DFT results

According to B3LYP, SrY2Si2 (P4mm) (+2% uniaxial strain along [001], other dimensions held) has a computed band gap of 1.08 eV.

According to HSE, SrGaSb (R3) (fixed SrSiSb cell) has a computed band gap of 0.00 eV.

According to PBE0, Mg3Ti2O7 (Cmc2_1) has a computed band gap of 5.26 eV.

At the GGA-PBE level, Mg10LiPb (P-62m) shows a computed band gap of 0.00 eV.

At the HSE06@PBE level, ordered Al0.75In0.25P (Amm2) (+0.75% uniaxial deformation along [100]) shows a computed band gap of 2.17 eV.

According to r²SCAN, T2-V5B2Si (-2% equibiaxial strain in (001)) has a computed band gap of 0.00 eV.

At the HSE06@PBE level, ordered SnS1.5Se0.5 (Pmc2_1) (+1% uniaxial deformation along [010]) shows a computed band gap of 1.33 eV.

According to r2SCAN+D4, KBeN (Cmce) has a computed band gap of 2.00 eV.

At the GW (G0W0 from PBE) level, rutile GeO2 (-3.6% uniaxial deformation along [001]) shows a computed band gap of 4.17 eV. Experimentally, unstrained GeO2 (rutile, P42/mnm) has a band gap of 4.68 eV.

According to WC, a sheet of ordered SnS0.5Se0.5 (-1.2% uniaxial strain along the shortest lattice vector) has a computed band gap of 0.82 eV.

According to PBE+D3(BJ), MoSeTe (P3m1) (-0.75% biaxial strain in the (0001) plane) has a computed band gap of 0.29 eV.

According to PBE0, LaI3 (P6_3/m) has a computed band gap of 3.83 eV. Experiment gives LaI3 (Cmcm) a band gap of 3.3 eV.

At the r2SCAN+rVV10 level, PbGe3Se4 (Pm) (-1.5% equibiaxial strain in (001)) shows a computed band gap of 0.60 eV.

According to r²SCAN, Cu4SnSiO8 (P2/m) (-1.5% equibiaxial strain in (001)) has a computed band gap of 0.00 eV.

According to optB86b-vdW, HfSi2CGe2 (Imm2) has a computed band gap of 0.00 eV.

According to rev-vdW-DF2, HfSnS4 (Cmmm) (-1.5% uniaxial strain along [100]) has a computed band gap of 0.00 eV.

According to PBEsol0, In5GaAs6 (P-4m2) (at 1.5 GPa) has a computed band gap of 1.21 eV.

According to HSE06@PBE, HfGe2Si3N8 (C2) (-3% biaxial strain in the (001) plane) has a computed band gap of 3.13 eV.

At the GGA-PBE level, a sheet of GeScSbTe4 shows a computed band gap of 0.81 eV.

According to LAK, ReMo3Se8 (Imm2) has a computed band gap of 0.00 eV.

At the PBE0@PBE level, α-quartz-type AlPO4 (-0.8% equibiaxial strain in (0001)) shows a computed band gap of 8.43 eV. In the lab, unstrained AlPO4 (phase not stated) shows an optical gap of 8.1 eV.

At the revPBE level, Cd3Pb2Se4Te (Cm) shows a computed band gap of 1.16 eV.

According to WC, MnCoNi (P3m1) (+3% equibiaxial strain in (0001)) has a computed band gap of 0.00 eV.

According to LAK, L12 Fe3Pt (Pm-3m) has a computed band gap of 0.00 eV.